Calculated properties

formula; space group; case; theory; remark; result; experimental value
W2MoS6; Cm; isolated sheet, 2 ML; rVV10; doubtful; valence band maximum below the vacuum level 5.53 eV; -
ordered Al2Sn0.5Si0.5O5; Amm2; -; MACE-MPA-0 (machine-learned potential); -; formation enthalpy -2.79 eV/atom; -
ScAlN2; Pna21; (010) surface, 10.3 Å film; DFT (PBEsol); -; valence band maximum below the vacuum level 4.44 eV; -
ordered ZnSe0.2Te0.8; I-4; -; HSE06@PBE; -; calculated band gap 2.15 eV; -
ordered Hg0.5Zn0.5S0.5Se0.5(11-20) slab; P3m1; thickness t = 4.0 Å; DFT (PBEsol); -; γ_surf 0.16 J m⁻²; -
ordered PbSe0.75S0.25; Pm-3m; -; DFT (PBE); -; θD from the mean sound velocity 200.9 K; -
rhombohedral CrCl3; R-3; sheet, 2 layers; RPBE; -; valence band maximum below the vacuum level 6.56 eV; -
ordered CdS0.5Se0.5; R3m; V_Se^{×} (site 1 of 2), pure-element reservoirs, 32-atom supercell; DFT (PBEsol); -; defect formation enthalpy ΔHf 2.63 eV; -
Ag; -; -; rev-vdW-DF2; doubtful; DOS near EF (about ±0.4 eV) 0.314 states/eV per atom; -
IrPt; Pmmn; Co_Pt, 1 out of 16; DFT (PBEsol); -; "DOS near EF (about ±0.4 eV) 1.162 states/eV per atom; spin polarization ratio near the Fermi energy -1.35 %; net spin magnetisation per cell 1.994 μB; maximum local spin moment 1.651 μB"; -
tetragonal zircon BiVO4; I41/amd; (110) surface, 7.8 Å film; PBE+U; -; valence band maximum below the vacuum level 7.36 eV; -
TiV2W3N6; Imm2; -; DFT-LDA; -; DOS near EF (about ±0.4 eV) 0.368 states/eV per atom; -
L10 NiPt(110) slab; -; thickness t = 7.7 Å; DFT (PBE); -; γ_surf 2.02 J m⁻²; -
BiSb3Te6; Cm; isolated sheet, 1 layer thick; PBE+D3; -; E_vac − E_CBM 4.08 eV; -
Be2ZnF6; C222; -; SevenNet-l3i5+D3(BJ) (machine-learned potential); -; largest normal-mode wavenumber at the simulation cell's Brillouin-zone center 846.6 cm-1; -
ordered Ta0.5Nb0.5P(010) slab; Cm; thickness t = 5.0 Å; DFT (PBE); -; γ_surf 2.71 J m⁻²; -
Sr2ZnWO6; P21/c; (010) surface, 5.7 Å film; DFT (PBEsol); -; valence band maximum below the vacuum level 4.85 eV; -
chalcopyrite CuInSe2; -; Ti_In, 1 out of 8; r2SCAN meta-GGA; doubtful: it includes the strain energy of another functional's geometry; ΔE_sub -0.72 eV; -
ordered Ge1.5Si1.5N4; C2; -; DFT (PBEsol); -; "a 9.367 angstrom; cell parameter along the b axis 6.639 angstrom; lattice parameter c 6.577 angstrom"; -
ordered Sn0.375Si0.125Ge0.5; P3m1; Sb_Si, 1 out of 4; DFT (PBE); -; calculated HOMO-LUMO energy gap ΔEHL 0.000 eV; -
Sr3CdGe4Si; Cm; -; r2SCAN meta-GGA; -; DOS near EF (about ±0.4 eV) 0.194 states/eV per atom; -
ordered Sn0.5Ge0.5Se2; -; isolated sheet; MS2; -; E_vac − E_CBM 5.45 eV; -
wurtzite CdS; P63mc; Se_S, 1 out of 18; HSE06@PBE; -; "calculated maximum bandgap in the neighbourhood of the Fermi energy 2.166 eV; calculated HOMO-LUMO energy gap ΔEHL 2.166 eV"; undoped CdS (greenockite, P63mc): band gap 2.4 eV
GaSe; P-6m2; sheet, 4 layers; PBE+D3(BJ); -; "nearest-neighbor distance averaged over all atoms 2.461 angstrom; height difference Δz between the highest and lowest atoms 28.60 angstrom; average layer spacing d_avg 7.930 angstrom"; -
ordered AlP0.25As0.5Sb0.25; P3m1; -; DFT (PBE); -; "mh* (harmonic average over directions) 0.271 m_e; VRH shear modulus G 36.42 GPa; modulus of elasticity (Hill average) 91.88 GPa; elastic stiffness constant C11 117.2 GPa; elastic stiffness constant C12 41.86 GPa"; -
L12 Pt3Fe; -; -; DFT (PBEsol); not the ground state; maximum local spin moment 3.231 μB; ordered moment 3.3 μB (for Fe, neutron diffraction)
Na10In2Se3S5; P1; -; DFT (PBEsol); -; calculated band gap 1.76 eV; -
monoclinic InGaO3; C2/m; -; HSE06+D4; -; "calculated maximum bandgap in the neighbourhood of the Fermi energy 3.133 eV; calculated HOMO-LUMO energy gap ΔEHL 3.133 eV"; band gap 3.3 eV (β-Ga2O3 type, approximate)
rock salt GaN; Fm-3m; N_i^{×}, 32-atom simulation cell; PBEsol+D3(BJ); doubtful: the moment doesn't fit the electron count, so bands are partly filled on this k-mesh; "net spin magnetisation per cell 0.564 μB; maximum local spin moment 0.058 μB"; -
InScZnO4; R3m; -; DFT (PBE); -; calculated minimum direct band gap 1.972 eV; -
MgSb2; P21/m; (010) surface, 10.1 Å film; DFT (PBEsol); -; DOS near EF (about ±0.2 eV) 0.261 states/eV per atom; -
SiO2; P1; N_O (site 5 of 8), doped with 12.5% nitrogen; PBEsol+D3(BJ); -; "net spin magnetisation per cell 1 μB; maximum local spin moment 0.276 μB"; -